{"formula": "CsAgSnF6 (cesium silver tin fluoride)", "sg": "No. 149", "xc": "r²SCAN with independent particles and HSE06's gap, at long wavelengths", "long-wave birefringence by independent particles": 0.008, "long-wave refractive index by independent particles": 1.42}
{"formula": "HMgN", "sg": "No. 129", "xc": "HSE", "computed least direct gap [eV]": 3.16}
{"formula": "BiMgI2 (bismuth magnesium iodide)", "sg": "No. 166", "case": "spin polarization neglected", "xc": "rev-vdW-DF2", "volume [Å³/atom]": 36.1}
{"formula": "B1 IRb", "xc": "r²SCAN+rVV10", "volume [Å³/atom]": 48.7, "measured": "volume 49.47 Å³/atom (diffraction)"}
{"formula": "TmOBr", "sg": "P4/nmm", "xc": "HSE", "remark": "4f levels left out", "computed band gap [eV]": 5.55}
{"formula": "Pd-Hg-Zn compound Pd2HgZn", "sg": "No. 123", "xc": "r²SCAN", "formation energy [eV/atom]": -0.42}
{"formula": "Ca2Au3Sb", "sg": "Pmm2", "xc": "r²SCAN", "computed band gap [eV]": 0.00}
{"formula": "CaIn4P4", "sg": "P-3m1", "xc": "r²SCAN", "electronic permittivity by r2SCAN": 10.53}